stannite CZTSe, nickel at the copper position, 1/8 substitution | PBE | unit-cell edge length a: 5.747 angstrom | unit cell dimension c: 11.56 angstrom | average distance from the dopant site to its 4 nearest neighbors: 2.352 angstrom | volumetric strain based on volume per atom: -0.461 %
trinickel disulfide, (10-11)-oriented film, ~12 Å thick | PBE | unit-cell edge length a: 5.725 angstrom | cell length b: 5.791 angstrom | average nearest-neighbor distance: 2.231 angstrom | geometric thickness (center to center of the outermost atoms): 10.23 angstrom
stishovite (silicon dioxide) in P42/mnm, fluorine at the oxygen position, 6.25% F doping | PBE | unit-cell edge length a: 4.315 angstrom | unit cell dimension c: 2.746 angstrom | average distance from the dopant site to its 3 nearest neighbors: 1.992 angstrom | volumetric strain based on volume per atom: 4.677 %
orthorhombic perovskite BTO, nickel at the titanium position, 16.7% Ni doping | PBE | unit-cell edge length a: 3.961 angstrom | cell length b: 5.774 angstrom | unit cell dimension c: 5.833 angstrom | average distance from the dopant site to its 4 nearest neighbors: 1.924 angstrom | volumetric strain based on volume per atom: -1.548 %
hexagonal cesium magnesium trichloride in P63/mmc | PBE | unit-cell edge length a: 7.453 angstrom | unit cell dimension c: 6.271 angstrom | volumetric mass density: 2.902 g/cm^3 | average nearest-neighbor distance: 2.764 angstrom | avg. distance from Cs to its 12 NNs: 3.818 angstrom; vs observed: a = 7.269, c = 6.187 Å (hexagonal, CsNiCl3 type, single crystal, X-ray diffraction), density 3.07 g/cm³ (hexagonal, CsNiCl3 type, single crystal, directly measured density)
IrCuAl2 in Cmme, indium at the aluminum position (12-fold site), +1.2% biaxial strain in the (010) plane (indexed on the ordered cell), 1 in 16 | PBEsol | unit-cell edge length a: 5.127 angstrom | cell length b: 8.076 angstrom | unit cell dimension c: 5.263 angstrom | average distance from the dopant site to its 12 nearest neighbors: 2.765 angstrom | volumetric strain based on volume per atom: 1.078 %
SrZrTe6 in Amm2 | PBE+D3(BJ) | unit-cell edge length a: 4.288 angstrom | cell length b: 4.288 angstrom | unit cell dimension c: 25.26 angstrom | volumetric mass density: 6.753 g/cm^3 | average nearest-neighbor distance: 3.063 angstrom | average layer-to-layer distance: 12.63 angstrom
TaMoN2 in P3, indium at the molybdenum position (site 2 of 3), 1/9 substitution | r2SCAN | unit-cell edge length a: 5.191 angstrom | unit cell dimension c: 5.793 angstrom | average distance from the dopant site to its 6 nearest neighbors: 2.246 angstrom | volumetric strain based on volume per atom: 1.414 %
Ti5TaAl2C4 in P3m1, Zn substituting for Al (next to 6 Al, 3 Ta and 3 Ti), 25% Zn | PBEsol | unit-cell edge length a: 3.066 angstrom | unit cell dimension c: 18.44 angstrom | average distance from the dopant site to its 12 nearest neighbors: 2.950 angstrom | volumetric strain based on volume per atom: -0.156 %
titanium mononitride | PBEsol | unit-cell edge length a: 4.210 angstrom | volumetric mass density: 5.506 g/cm^3 | average nearest-neighbor distance: 2.105 angstrom | minimum interatomic distance: 2.105 angstrom; vs observed: a = 4.23 Å, density 5.43 g/cm³ (face-centred cubic)
Zr2InC MAX phase in P63/mmc, boron at the carbon position, 1/8 substitution | PBEsol | unit-cell edge length a: 3.341 angstrom | unit cell dimension c: 14.98 angstrom | average distance from the dopant site to its 6 nearest neighbors: 2.329 angstrom | volumetric strain based on volume per atom: 0.901 %
ZrVC2 in P4/mmm, phosphorus at the carbon position (next to 4 V and 2 Zr), 1/16 substitution | LDA | unit-cell edge length a: 3.147 angstrom | unit cell dimension c: 4.411 angstrom | average distance from the dopant site to its 6 nearest neighbors: 2.394 angstrom | volumetric strain based on volume per atom: 2.959 %
Mg2CdHg2S5 in I-4m2 | LDA | unit-cell edge length a: 4.076 angstrom | unit cell dimension c: 28.24 angstrom | volumetric mass density: 5.113 g/cm^3 | average nearest-neighbor distance: 2.467 angstrom | minimum interatomic distance: 2.424 angstrom
MnAl12 in Im-3, Ni substituting for Al, 1 in 24 | r2SCAN | unit-cell edge length a: 7.363 angstrom | average distance from the dopant site to its 11 nearest neighbors: 2.683 angstrom | volumetric strain based on volume per atom: -1.810 %
L10 AuCu in P4/mmm | PBE | unit-cell edge length a: 2.858 angstrom | unit cell dimension c: 3.670 angstrom; vs observed: a = 2.8, c = 3.67 Å (X-ray diffraction)
In3Ga2AlN6 in Cm, carbon at the nitrogen position (site 6 of 6), 8.33% C doping | PBEsol | unit-cell edge length a: 12.26 angstrom | cell length b: 3.350 angstrom | unit cell dimension c: 8.034 angstrom | average distance from the dopant site to its 4 nearest neighbors: 2.064 angstrom | volumetric strain based on volume per atom: 0.771 %